Relaxed structures from a DFT study of P on Mo's site in MoS2 (P63/mmc)

They can include metastable forms and reference structures, such as a clean host or a free molecule. Learned potentials proposed many of the starting structures, and made any amorphous part.

A periodic cell (Mo17PS36, charge -1), relaxed in r2SCAN+rVV10 with forces of up to 0.27 eV/Å left:
54
Lattice="9.5196 0 0 4.7598 8.2442 0 0 0 12.4361" pbc="T T T"
S 4.766 0.917 1.532
S 7.975 6.44 1.536
S 11.109 6.419 1.539
S 1.598 0.868 1.578
S 3.187 3.675 1.551
S 6.367 3.66 1.578
S 9.484 3.704 1.58
S 4.764 6.429 1.577
S 7.953 0.926 1.664
Mo 3.207 1.828 3.104
Mo 6.304 1.807 3.123
P 9.981 2.1 3.075
Mo 4.771 4.583 3.109
Mo 7.93 4.644 3.103
Mo 11.116 4.608 3.105
Mo 6.397 7.292 3.102
Mo 9.528 7.336 3.11
Mo 12.655 7.302 3.125
S 1.575 0.873 4.602
S 7.904 0.895 4.64
S 6.369 3.669 4.645
S 9.475 3.675 4.604
S 4.775 6.425 4.646
S 4.75 0.914 4.693
S 3.183 3.671 4.661
S 7.971 6.437 4.674
S 11.098 6.406 4.688
S 3.176 1.834 7.771
S 6.353 1.831 7.766
S 9.522 1.833 7.771
S 4.764 4.582 7.773
S 7.938 4.581 7.771
S 11.109 4.581 7.771
S 6.35 7.331 7.772
S 9.525 7.332 7.771
S 12.696 7.333 7.767
Mo 1.594 0.923 9.326
Mo 4.77 0.924 9.325
Mo 7.94 0.921 9.325
Mo 3.181 3.67 9.325
Mo 6.355 3.667 9.326
Mo 9.527 3.67 9.326
Mo 4.766 6.421 9.326
Mo 7.942 6.419 9.326
Mo 11.117 6.419 9.325
S 3.176 1.834 10.88
S 6.353 1.831 10.884
S 9.521 1.833 10.88
S 4.764 4.582 10.879
S 7.936 4.581 10.879
S 11.11 4.582 10.88
S 6.35 7.332 10.881
S 9.526 7.332 10.88
S 12.695 7.334 10.884

A periodic cell (Mo17PS36, atomic moments summing to 0.9 μB), relaxed in r2SCAN+rVV10 with forces of up to 0.32 eV/Å left:
54
Lattice="9.5196 0 0 4.7598 8.2442 0 0 0 12.4361" pbc="T T T"
S 4.761 0.918 1.537
S 3.204 3.683 1.545
S 7.983 6.445 1.52
S 11.103 6.409 1.539
S 1.6 0.871 1.57
S 7.93 0.906 1.645
S 6.377 3.654 1.58
S 9.481 3.704 1.573
S 4.767 6.439 1.575
Mo 3.204 1.848 3.102
Mo 6.295 1.799 3.133
P 9.978 2.098 3.067
Mo 4.781 4.589 3.11
Mo 11.133 4.594 3.103
Mo 7.934 4.66 3.104
Mo 6.413 7.288 3.101
Mo 9.525 7.333 3.111
Mo 12.64 7.298 3.119
S 1.571 0.873 4.604
S 9.477 3.673 4.606
S 4.775 6.437 4.646
S 4.737 0.914 4.691
S 7.874 0.882 4.657
S 3.197 3.679 4.665
S 6.379 3.668 4.651
S 7.978 6.441 4.69
S 11.095 6.398 4.686
S 3.176 1.834 7.773
S 6.351 1.832 7.769
S 9.522 1.833 7.773
S 4.765 4.582 7.775
S 7.938 4.581 7.773
S 11.109 4.58 7.772
S 6.35 7.331 7.774
S 9.524 7.331 7.774
S 12.697 7.332 7.77
Mo 1.594 0.923 9.326
Mo 4.769 0.924 9.326
Mo 7.94 0.921 9.325
Mo 3.181 3.671 9.326
Mo 6.356 3.668 9.326
Mo 9.528 3.67 9.327
Mo 4.767 6.42 9.327
Mo 7.942 6.419 9.327
Mo 11.117 6.419 9.325
S 3.176 1.835 10.88
S 6.352 1.832 10.882
S 9.521 1.833 10.879
S 4.764 4.583 10.878
S 7.937 4.581 10.878
S 11.11 4.582 10.879
S 6.35 7.333 10.88
S 9.525 7.331 10.878
S 12.695 7.333 10.882
